PBE gives La4Rh3 (space group I-43d) an average volume per atom of 26.2 Å³ per atom. As measured, it has a volume of 25.70 Å³/atom (diffraction).